DFT results

delafossite AgInO₂ in R3̄m by GW (G0W0 from PBE) → calculated minimum direct energy gap 1.968 eV [experimental value: smallest direct gap 3.0 eV (3-layer polytype, powder, diffuse reflectance)]
LuBi2O4Cl in P4/mmm, -1% biaxial strain in the (001) plane by PBE → calculated minimum direct energy gap 1.842 eV
SnGe3Se4 in C2/m by PBE0 (remark: doubtful: the k-points may have missed a band edge, or a crossing of bands) → calculated minimum direct energy gap 0.678 eV
coesite (SiO₂), biaxially strained by +1.5% in the (001) plane by HSE06@PBE → calculated minimum direct energy gap 7.707 eV [experimental value: unstrained SiO2 (P42/mnm): optical gap 8.75 eV (single crystal, 290 K, optical absorption threshold)]
MgLa₂GeO₆ in P4/mmm by r²SCAN → calculated minimum direct energy gap 3.565 eV
BN in P6̄m2 by GW (G0W0 from PBEsol) → calculated minimum direct energy gap 6.180 eV [experimental value: BN (hexagonal (layered), P63/mmc): smallest direct gap 6.42 eV (film, 300 K, photocurrent excitation spectroscopy)]
Ga₃SbAs₂ in P3m1 by PBE0 → calculated minimum direct energy gap 0.733 eV
AlB2N3 in Imm2, +1.5% shear strain between [010] and [001] by GW (G0W0 from PBEsol) → calculated minimum direct energy gap 4.826 eV
Pb₂HfTiO₆ in Pmm2 by GW (G0W0 from PBE) → calculated minimum direct energy gap 3.655 eV
willemite-II Si3N4 in I-43d, +2% biaxial strain in the (001) plane by HSE06@PBE → calculated minimum direct energy gap 5.530 eV [experimental value: unstrained Si3N4 (cubic spinel, Fd-3m): band gap 4.8 eV (powder, soft X-ray absorption and emission spectroscopy)]
PbAl₂SnO₆ in R32 by r²SCAN → calculated minimum direct energy gap 1.288 eV
AlPb₂NbO₆ in Pmm2, lattice parameters set to ScPb₂NbO₆ values by PBE → calculated minimum direct energy gap 2.240 eV
Cd2Zn2S3Se in P3m1 by rev-vdW-DF2 → calculated minimum direct energy gap 0.930 eV
4H-SnSe2 in P63mc by HSE06@PBE → calculated minimum direct energy gap 1.104 eV [experimental value: SnSe2 (P-3m1): smallest direct gap 1.62 eV (optical measurement)]
YSc₂GaN₄ in C2/m, -3.6% [001] uniaxial strain, lateral dimensions fixed by r²SCAN → calculated minimum direct energy gap 0.592 eV
PbSnI₄, 2D sheet by LDA → calculated minimum direct energy gap 2.405 eV
PtS in P4₂/mmc, biaxially strained by -0.75% in the (001) plane by GW (G0W0 from PBE) → calculated minimum direct energy gap 1.289 eV [experimental value: unstrained PtS (P42/mmc): optical gap 0.8 eV (298 K)]
Ba2BiTaO6 in R-3, +2% uniaxial strain along [0001], other dimensions held by PBE0@PBE → calculated minimum direct energy gap 4.496 eV [experimental value: Ba2BiTaO6 (R-3): band gap 3.2 eV (film, 40 nm, optical absorption)]
Zn₂HfGeO₆ in R3 by PBE → calculated minimum direct energy gap 2.827 eV
Cs₃MgBr₅ in I4/mcm by PBEsol+U → calculated minimum direct energy gap 3.815 eV
K₄CdP₂ in R3̄m, +3% [0001] uniaxial strain, lateral dimensions fixed by HSE06@PBE → calculated minimum direct energy gap 1.641 eV
InAlAs₂ in P3m1 by HSE06@PBE → calculated minimum direct energy gap 1.258 eV
SrZrO₂Se in P4/mmm, lattice parameters set to SrZrO₂S values by r²SCANh → calculated minimum direct energy gap 3.132 eV
ScAlO₃ in R32 by HSE06 → calculated minimum direct energy gap 6.389 eV